DFT results

compound & symmetry & method & bulk modulus [GPa] & measured \\
\hline
Be4NiO3 & P-4m2 & r²SCAN & 205 & - \\
MgZr$_2$CN$_2$ & #164 & r²SCAN & 199 & - \\
Co$_2$TaGe & #139 & r²SCAN & 215 & - \\
MoFePt$_2$ & #139 & r²SCAN & 244 & - \\
SrFe4C3 & P4/mmm & r²SCAN & 127 & - \\
VO$_2$ & #15 & r2SCAN+U & 114 & VO2 (monoclinic M1, P21/c): bulk modulus = 213 GPa (300 K, high-pressure powder XRD) \\
TiMnRuAl & #216 & PBEsol & 194 & - \\
hexagonal BiCrNd$_{3}$Tb$_{3}$Te & No. 174 & PBEsol & 54 & - \\
ordered RuSe$_{0.5}$S$_{1.5}$ & #148 & r2SCAN+rVV10 & 177 & - \\
TmFePd$_6$ & #123 & r²SCAN & 164 & - \\
MgSO3·5H2O & P1 & r2SCAN+rVV10 & 36 & - \\
PdSeO3 & P21/m & r2SCAN+rVV10 & 30 & - \\